DFT results

Measurements on YPb2 (phase not stated) find a formation enthalpy of -111.7 kJ/mol (direct isoperibol calorimetry).
Q: What does the RPA on formation and cohesion (on PBEsol's orbitals) give for YPb2 (space group Cmcm)?
A: The compound formation energy from RPA total energies is -0.49 eV/atom and the E_coh (RPA) is 3.70 eV/atom.

Task: estimate the r2SCAN+U result for VO2(M1) (space group P21/c) (remark: the magnetic order is undecided).
Answer: site magnetic moment (max.) 0.82 Bohr magnetons, net magnetization 0.39 T and energy advantage of parallel spin alignment over the best alternative arrangement 0.4 meV per magnetic atom

Q: What does r2SCAN+U give for BeMnAlO4 (space group Imma, #74)?
A: The D_calc is 4.21 g/cm³ and the E_hull (compound itself excluded from the hull) is 126 meV/atom.

Task: estimate the DD-RSH-CAM result for Li2BeH4 (space group P21/c).
Answer: calculated band gap E_g 7.21 eV

Measurements on AgInTe2 (I-42d) find a cohesive energy of 2.68 eV per atom (mass spectrometry). Measurements on AgInTe2 (chalcopyrite, I-42d) find a density of 6.12 g/cm³ (X-ray).
Task: estimate the DFT (r2SCAN) result for silver indium telluride (space group Ima2, #46).
Answer: D_calc 5.81 g/cm³, E_hull (compound itself excluded from the hull) 38 meV/atom, cohesive energy E_c 2.79 eV/atom and DOS at the Fermi level 0.04 per eV per atom

Q: What does DFT (r2SCAN) give for Fe5CoP3 (space group Ama2)?
A: The formation energy from the elements is -0.35 eV/atom.

Q: What does r2SCAN+D4 give for SeO3Cl2 (space group Cm, #8)?
A: The mean atomic volume is 23.4 Å3/atom.

Q: What does DFT (r2SCAN) give for Fe2PtGa (space group F-43m, #216)?
A: The D_calc is 11.79 g/cm³, the E_hull (compound itself excluded from the hull) is 44 meV/atom, the cohesive energy E_c is 4.78 eV/atom and the DOS at the Fermi level is 0.46 per eV per atom.

Q: What does r2SCAN+rVV10, harmonic give for NaTiF5 (space group P2_1/m, #11)?
A: The r2SCAN frequency of the lowest optical mode at Γ (negative values denote imaginary frequencies) is 20 1/cm, the highest Γ-point phonon frequency without LO-TO splitting (r2SCAN) is 790 1/cm, the lowest phonon frequency at cell-doubling wave vectors from r2SCAN (negative values denote imaginary modes) is -40 1/cm, the wavenumber of the largest imaginary mode at the r²SCAN level (written as negative, 0 if absent) is -40 1/cm and the maximum phonon energy ħω_max (r²SCAN) is 818 1/cm.

Task: estimate the DFT (r2SCAN) result for BaZnGe (space group P6_3/mmc, #194).
Answer: K_0 46 GPa

Q: What does hybrid DFT (HSE06) give for Ba2SbCl (space group P2_1/c, #14)?
A: The calculated band gap E_g is 1.90 eV.

Experiment gives GdNi3 (R-3m) a volume of 14.70 Å³/atom (diffraction).
Task: estimate the DFT-PBE result for GdNi3 (space group R-3m, #166).
Answer: mean atomic volume 14.7 Å3/atom